compound & symmetry & case & measured & theory & remark & result \\
\hline
MoPtS3Se & Pm & - & - & GGA-PBEsol & - & calculated bandgap 0.0 eV \\
tetragonal Al2PtRh & P4/mmm, No. 123 & cell parameters taken from RhNiAl2 & - & LDA & - & average DOS within approximately ±0.2 eV of the Fermi level 0.514 states/eV per atom; Fermi-surface average of vF 4.903 10⁵ m/s \\
trigonal ordered InTe0.25Se0.5S0.25 & P3m1, No. 156 & 0% unlike-species pairs, P3m1 ordering & - & PBE+D3(BJ) & - & energy relative to the P3m1 ordering with 25% unlike pairs 0.720 meV/atom \\
orthorhombic CoNi3Si8 & Cmmm, No. 65 & +1.5% [001] uniaxial strain & - & MACE-MPA-0 (machine-learned potential) & - & strain energy Es 1.523 meV/atom; σ_uniaxial (tensile > 0) 2.447 GPa \\
tetragonal FeLiP & P4/nmm, No. 129 & +3% [001] uniaxial strain, lateral dimensions fixed & - & GGA-PBEsol & - & calculated bandgap 0.0 eV \\
orthorhombic ordered GaP0.4As0.4Sb0.2 & Imm2, No. 44 & - & - & SCAN & - & electron band mass 0.06 m0 \\
Co & Fm-3m & +1.5% uniaxial strain along [111] & - & SevenNet-l3i5 (machine-learned potential) & - & strain energy Es 1.987 meV/atom; σ_uniaxial (tensile > 0) 3.959 GPa \\
NiSc & Pm-3m & -3% biaxial strain in the (001) plane & - & LDA & doubtful: the k-mesh, or the interpolation on it, may be too coarse & average DOS within approximately ±0.2 eV of the Fermi level 0.628 states/eV per atom \\
rhombohedral S3SbTl3 & R3m, No. 160 & - & a = 9.519, c = 7.364 Å (diffraction) & GGA-PBE & - & lattice constant a 9.788 angstrom; lattice parameter c 7.666 angstrom; calculated density 6.510 g/cm³; mean nearest-neighbour distance 2.719 angstrom \\
rhombohedral O6PbRb2SSe & R-3m, No. 166 & - & - & GGA-PBE & - & direction-averaged hole mass mh (harmonic mean) 7.453 m0 \\
HfS4Se2Sn2 & - & ultrathin sheet, biaxially strained in plane by +1.2% & - & PET-MAD-S 1.6 (machine-learned potential) & - & strain energy Es 3.093 meV/atom; avg. in-plane σ2D (tension > 0) 1.011 N/m \\
hexagonal Ru2Si & P-62m, No. 189 & external pressure of 5 GPa & - & GGA-PBE & - & calculated bandgap 0.0 eV \\
monoclinic Ge2N4Si & Cc, No. 9 & under biaxial strain of -4.5% in the (010) plane & - & GGA-PBEsol & - & average of the two in-plane principal stresses (tension taken as positive) -21.94 GPa \\
Ag2CuIn & P3m1 & - & - & MACE-MPA-0 (machine-learned potential) & - & K0 74 GPa \\
cubic FeNi6Pt & Fm-3m, No. 225 & under biaxial strain of +1% in the (111) plane & - & MACE-MPA-0 (machine-learned potential) & - & average volume per atom 12 Å³ per atom \\
orthorhombic AgAuNi2 & Pmm2, No. 25 & - & - & MACE-MPA-0 (machine-learned potential) & - & E_f 0.2 eV/atom \\
monoclinic Ni2PdPtSi4 & Pm, No. 6 & - & - & GGA-PBEsol & doubtful: it includes the strain energy of another functional's geometry & E_f -0.6 eV/atom \\
RuNbO4 & Cmmm & - & - & MACE-MPA-0 (machine-learned potential) & - & K0 203 GPa \\
monoclinic Co2NiPt5Si8 & Cm, No. 8 & +1% [100] uniaxial strain & - & GGA-PBEsol & - & largest Ni–ligand distance in the first coordination shell 2.820 angstrom; mean ε_trans -0.327 % \\
trigonal ordered In0.5Ga0.5P0.5As0.5 & P3m1, No. 156 & +1.5% [0001] uniaxial strain & - & GGA-PBEsol & - & mean ε_trans -0.290 % \\
CdSn2ZnO4 & P4mm & at 2 GPa & - & rVV10 & - & average volume per atom 15 Å³ per atom \\
cubic cadmium telluride & - & - & shear modulus 14.2 GPa, Young's modulus 36.5 GPa, C11 55.7 GPa (zincblende, 77 K), C12 37.4 GPa (single crystal, 300 K), C44 19.6 GPa (zinc blende) & GGA-PBE & - & Hill shear modulus 13.35 GPa; Hill-averaged Young's modulus 35.59 GPa; c11 46.37 GPa; c12 29.95 GPa; c44 18.50 GPa \\
hexagonal MoS4Ta & P-6m2, No. 187 & under biaxial strain of -1% in the (0001) plane & - & PBE+D3(BJ) & - & lattice constant a 3.195 angstrom; lattice parameter c 12.03 angstrom; calculated density 6.326 g/cm³; mean nearest-neighbour distance 2.427 angstrom; shortest Ta nearest-neighbour distance 2.445 angstrom; largest Ta–ligand distance in the first coordination shell 2.445 angstrom \\
orthorhombic ReRu2Si2Y & Cmmm, No. 65 & +1% [100] uniaxial strain & - & GGA-PBE & - & largest Re–ligand distance in the first coordination shell 2.721 angstrom; mean ε_trans -0.224 % \\